Computed values

nickel titanium chloride NiTiCl6 in R3, free-standing 2D crystal, 2 layers thick
functional: PBEsol
net magnetic moment: 0.2 μB/atom

MnCoB2 in Pmn21
functional: PBEsol
net magnetic moment: 0.5 μB/atom
measured: Co0.5Mn0.5B (alloy, Pnma): saturation moment per atom 0.4245 μB (VSM)

Ga6PAs5 in P3m1, Si dopant on a Ga site (Si_{Ga}) (site 4 of 6), sublattice concentration 1/18
functional: MS2
remark: doubtful: the moment doesn't fit the electron count, so bands are partly filled on this k-mesh
net spin moment of the cell: 0.556 μB
largest spin moment on one atom: 0.037 μB

niobium tungsten telluride NbWTe4, free-standing 2D crystal
functional: r2SCAN
remark: doubtful
density of states within about 0.4 eV of the Fermi level: 0.487 states/eV per atom

cadmium palladium silicide CdPd7Si4 in Cm, dopants on mutually distant sites
functional: PET-OMAD-S (machine-learned potential)
remark: doubtful: the cells may differ in a second way, such as a distortion that only some of them made, so their differences needn't come from the stated change
interaction energy of the pair (negative for attraction): -0.784 eV

tin nitride Sn3N4 in P31c, neutral Sn vacancy (V_{Sn}) (site 1 of 2), in the nitrogen-rich limit, using a cell of 28 atoms
functional: MACE-MPA-0 (machine-learned potential)
formation energy: 7.7 eV

lanthanum bismuth aluminum oxide LaBiAl2O6 in I-42m
functional: PBEsol
lattice constant a: 5.311 Å
lattice constant c: 7.610 Å

inverse spinel MgGa2O4 in Imma, neutral Mg vacancy (V_{Mg}), 28 atoms per supercell, pure elements as reference
functional: r2SCAN+D3(BJ)
remark: doubtful: it includes the strain energy of another functional's geometry
formation energy: 9.8 eV

β-Nb2N in P-31m, neutral O in an interstitial position (O_{i}), in the nitrogen-rich limit, using a cell of 27 atoms
functional: LDA
remark: doubtful: it includes the strain energy of another functional's geometry
formation energy: -2.4 eV

titanium selenide TiSe in Pnma, neutral Ti vacancy (V_{Ti}), in the titanium-rich limit, using a cell of 32 atoms
functional: MACE-MPA-0 (machine-learned potential)
formation energy: 0.7 eV

Ga4As3P in P-43m, neutral Ga-on-P antisite, 32-atom cell, from the pure elements
functional: PBEsol
formation energy: 2.2 eV

ScGaO3 in R3c
functional: PBE
calculated band gap: 4.0 eV

Hf2CN in R-3m, P substituting for C, 25% P
functional: PBEsol
lattice constant a: 3.287 Å
lattice constant c: 16.00 Å
mean distance from the doped site to its 6 nearest neighbours: 2.423 Å
change in volume per atom: 5.328 %

rock-salt TiC in Fm-3m, (110) slab, thickness t = 6.1 Å
functional: PBE
surface energy: 3.5 J/m2
measured: TiC (Fm-3m): mean surface energy 1.19 J/m² (face)

Pd-Ni compound Pd5Ni in P-3m1
functional: LDA
net magnetic moment: 0.3 μB/atom

magnesium yttrium carbide MgY2C2 in P-6m2
functional: PET-OMat-S (machine-learned potential)
volume: 18 Å³/atom

TiGeSi in C2/c, (010) slab, thickness t = 16.7 Å
functional: LDA
density of states within about 0.2 eV of the Fermi level: 0.483 states/eV per atom

wurtzite SiC, (10-10) slab, 13.3 Å layer with hydrogen surface passivation
functional: PBE+D3
ionization energy: 5.0 eV

Te5Se in C2
functional: PBE
volume: 34 Å³/atom

La2Sc8AlInN12 in C2/m
functional: r2SCAN
density: 5.213 g/cm³
mean distance to the nearest neighbour: 2.181 Å
lattice constant a: 10.87 Å
lattice constant b: 10.07 Å
lattice constant c: 5.628 Å
β of the conventional cell: 101.5 °

SrCa2MgPb2 in Pmn21, (100) surface, 10.2 Å film
functional: PBEsol
work function: 2.7 eV

titanium sulfide TiS3 in P2_1/m, free-standing 2D crystal, 3 layers thick
functional: HSE06
remark: doubtful: the run may have ended in a false, metastable or unconverged electronic or spin state
calculated smallest direct gap: 1.081 eV
measured: bulk TiS3 (P21/m): band gap 1.3 eV

W2S3Se in P3m1
functional: PBE+D3(BJ)
lattice constant a: 3.184 Å
lattice constant c: 12.30 Å

ordered Hf0.75Ti0.25C in P4/mmm
functional: PBEsol
remark: without LO-TO splitting
highest zone-center phonon frequency: 715 cm-1

MgCdSTe in P3m1, (11-20) surface, 8.6 Å film
functional: PBEsol+D3(BJ)
calculated band gap: 1.9 eV

hafnium niobium sulfide HfNbS4, neutral Hf vacancy (V_{Hf}) in a sheet, supercell of 36 atoms at an in-plane biaxial strain of +1%, chemical potentials of the pure elements
functional: SevenNet-l3i5 (machine-learned potential)
formation energy: 5.4 eV

ordered Ge1.5Si1.5N4 in Pm, neutral N vacancy (V_{N}) (site 6 of 8), 28 atoms per supercell, pure elements as reference
functional: PBE
formation energy: 2.9 eV

ε-GaTe, free-standing 2D crystal, 1 monolayer
functional: LDA
cleavage energy: 0.2 J/m2

face-centered cubic Au, Cu substitutional (Cu_{Au}), sublattice concentration 1/27
functional: r2SCAN+rVV10
remark: doubtful
density of states within about 0.4 eV of the Fermi level: 0.327 states/eV per atom

platinum palladium germanide PtPdGe2 in Pmn2_1, (010) slab, thickness t = 5.7 Å
functional: PET-MAD-S 1.6 (machine-learned potential)
surface energy: 1.4 J/m2

ordered Hf1.5Zr0.5CN in I4/mmm, O dopant on a N site (O_{N}), sublattice concentration 1/8
functional: r2SCAN
lattice constant a: 4.595 Å
lattice constant c: 9.174 Å
mean distance from the doped site to its 6 nearest neighbours: 2.365 Å
change in volume per atom: 0.065 %

body-centered tetragonal In, (101) slab, thickness t = 16.2 Å
functional: PBEsol
remark: doubtful
density of states within about 0.2 eV of the Fermi level: 0.482 states/eV per atom